First-principles data

Zn2GaPN4 (I-4) by HSE06 hybrid DFT → calculated lowest direct bandgap 4.41 eV
AsInTeZn (Cc) by HSE06 hybrid DFT → calculated lowest direct bandgap 1.24 eV
In2O5Si (Pnnm) by r²SCANh → calculated lowest direct bandgap 3.82 eV, calculated Eg (with SOC) 3.73 eV, crystal density 4.94 g/cm³, decomposition energy (negative if stable) 70 meV/atom
OPb (P4/nmm) by HSE06 hybrid DFT → calculated lowest direct bandgap 2.98 eV; vs observed: smallest direct gap 2.84 eV (300 K, optical absorption)
As2CdPd3Zr3 (Imm2) by HSE06 hybrid DFT → calculated lowest direct bandgap 0.26 eV, calculated Eg (with SOC) 0.27 eV
La2O5Pd2 (P42/m) by HSE06 hybrid DFT → calculated lowest direct bandgap 3.01 eV, calculated Eg (with SOC) 2.87 eV, crystal density 7.54 g/cm³, decomposition energy (negative if stable) -56 meV/atom; vs observed: density 7.555 g/cm³ (powder, X-ray)
Ag5Al3I2Se6 (I-43m) by HSE06 hybrid DFT → calculated lowest direct bandgap 2.01 eV
MgS (F-43m) by r²SCANh → calculated lowest direct bandgap 4.73 eV, crystal density 2.07 g/cm³, decomposition energy (negative if stable) 32 meV/atom; vs observed: MgS (cubic, Fm-3m): density 2.68 g/cm³ (theoretical density)
Pb2O3 (R-3) by HSE06 hybrid DFT → calculated lowest direct bandgap 3.07 eV
ordered GaSb0.25P0.75 (Pmn21) by HSE06 hybrid DFT → calculated lowest direct bandgap 1.62 eV, calculated Eg (with SOC) 1.55 eV
BN2O4Rb2Y3 (P63/mmc) by r2SCAN meta-GGA → calculated lowest direct bandgap 3.57 eV
YWN3 (Pnma) by HSE06 hybrid DFT → calculated lowest direct bandgap 3.20 eV